ordered AlAs0.5Sb0.5 in P3m1, trigonal | PBEsol+D3 (remark: without LO-TO splitting) | highest zone-center phonon: 363 cm-1
ordered Ge0.75Sn0.25 in P3m1, trigonal | PBE+D3(BJ) (remark: without LO-TO splitting) | highest zone-center phonon: 265 cm-1
ClFSr in P63/mmc, hexagonal, same cell size and shape as SrFBr | revPBE (remark: without LO-TO splitting) | highest zone-center phonon: 257 cm-1
AlN3Sc2 in I4/mmm, tetragonal, +1.2% biaxial strain parallel to (110) | PET-OMat-S+D3(BJ) (machine-learned potential) (remark: without LO-TO splitting) | highest zone-center phonon: 706 cm-1
ordered AlP0.5As0.5 in P-4m2, tetragonal, under +3.6% shear between [100] and [001] | GFN1-xTB (tight binding) (remark: without LO-TO splitting) | highest zone-center phonon: 391 cm-1
wurtzite zinc selenide in P63mc, hexagonal | LDA (remark: without LO-TO splitting) | highest zone-center phonon: 223 cm-1 [experimental value: ZnSe (zinc blende, F-43m): highest zone-centre phonon 205 cm⁻¹ (powder, 300 K, Raman scattering)]
HfO6Ta2 in P-3m1, trigonal | MACE-MPA-0 (machine-learned potential) (remark: doubtful: it relaxed to a cell whose proportions differ from the given one's by over 8%; without LO-TO splitting) | highest zone-center phonon: 522 cm-1
O6SnSr2Zr in P4/mmm, tetragonal | LDA (remark: without LO-TO splitting) | highest zone-center phonon: 835 cm-1
alpha-bismuth triborate, +2.25% biaxial strain parallel to (100) | PBE (remark: without LO-TO splitting) | highest zone-center phonon: 1437 cm-1 [experimental value: unstrained BiB3O6 (C2): highest zone-centre phonon 1484 cm⁻¹ (single crystal, 300 K, polarized infrared reflectivity)]
Ba2SbI in P4/mmm, +2.4% biaxial strain in the (001) plane | PBE (remark: without LO-TO splitting) | highest zone-center phonon: 110 cm-1
Ni2Pt in I4/mmm, tetragonal | r²SCAN (remark: without LO-TO splitting) | highest zone-center phonon: 252 cm-1
LaLuO6Sc2 in P-3m1, trigonal | MACE-MPA-0 (machine-learned potential) (remark: without LO-TO splitting) | highest zone-center phonon: 660 cm-1
titanium orthosilicate in Cmmm, orthorhombic | r2SCAN+D3(BJ) (remark: without LO-TO splitting) | highest zone-center phonon: 884 cm-1
CGe2Si9 in P3m1, trigonal | PET-MAD-S 1.6 (machine-learned potential) (remark: without LO-TO splitting) | highest zone-center phonon: 749 cm-1
TaW2 in Fmmm, -0.75% biaxial strain in the (001) plane | PBE (remark: without LO-TO splitting) | highest zone-center phonon: 188 cm-1
chalcopyrite silver gallium selenide, -1.2% biaxial strain parallel to (001) | PBEsol (remark: without LO-TO splitting) | highest zone-center phonon: 240 cm-1 [experimental value: unstrained AgGaSe2 (I-42d): highest zone-centre phonon 252 cm⁻¹ (by infrared spectroscopy)]
N8SnTi5 in R-3m, rhombohedral | MACE-MPA-0 (machine-learned potential) (remark: without LO-TO splitting) | highest zone-center phonon: 714 cm-1
Al2BIn3N6 in P31m, trigonal, +1% strain applied along the [0001] axis | PBE (remark: without LO-TO splitting) | highest zone-center phonon: 867 cm-1
α-tantalum hemicarbide | LDA (remark: without LO-TO splitting) | highest zone-center phonon: 685 cm-1
TiW in Cmmm, orthorhombic | revPBE (remark: without LO-TO splitting) | highest zone-center phonon: 234 cm-1
cubic perovskite cesium lead bromide, under +1.8% shear between [110] and [001] | PET-OMAD-S (machine-learned potential) (remark: without LO-TO splitting) | highest zone-center phonon: 98 cm-1
calcium orthostannate in Pbam, orthorhombic, -1% strain applied along the [001] axis | PBE (remark: without LO-TO splitting) | highest zone-center phonon: 583 cm-1
CuAu-ordered Ga0.5In0.5P | PBEsol (remark: without LO-TO splitting) | highest zone-center phonon: 337 cm-1 [experimental value: Ga0.5In0.5P (alloy, F-43m): highest zone-centre phonon 372 cm⁻¹ (infrared transmission)]
Ge2Ru2Th in I4/mmm, tetragonal, +0.8% strain applied along the [110] axis | r²SCAN (remark: without LO-TO splitting) | highest zone-center phonon: 283 cm-1